{"compound": "Bi4Ge3O12", "space_group": "I-43d", "method": "B3LYP", "volume [Å³/atom]": 16.4, "measured": "volume = 15.34 Å³/atom (diffraction)"}
{"compound": "rubidium metaborate (RbBO₂)", "space_group": "R3̄c", "method": "AM05", "volume [Å³/atom]": 16.8, "measured": "volume = 16.12 Å³/atom (293 K, diffraction)"}
{"compound": "delta-erbium(III) sulfide", "method": "PBE+D3", "volume [Å³/atom]": 22.6, "measured": "volume = 22.95 Å³/atom (diffraction)"}
{"compound": "L21 AlNbNi₂", "method": "r2SCAN0", "volume [Å³/atom]": 12.9}
{"compound": "iron(II) bromide (FeBr₂)", "space_group": "P3̄m1", "method": "PBE", "volume [Å³/atom]": 29.1, "measured": "volume = 25.63 Å³/atom (293 K, diffraction)"}
{"compound": "monoclinic lanthanum dititanate", "method": "PBE0", "volume [Å³/atom]": 12.7, "measured": "volume = 12.65 Å³/atom (diffraction)"}
{"compound": "arsenic triiodide (AsI₃)", "space_group": "R3̄", "method": "MS2", "volume [Å³/atom]": 41.6, "measured": "volume = 40.19 Å³/atom (diffraction)"}
{"compound": "rock-salt sodium bromide", "method": "vdW-DF-cx", "volume [Å³/atom]": 26.8, "measured": "volume = 26.65 Å³/atom (305 K, diffraction)"}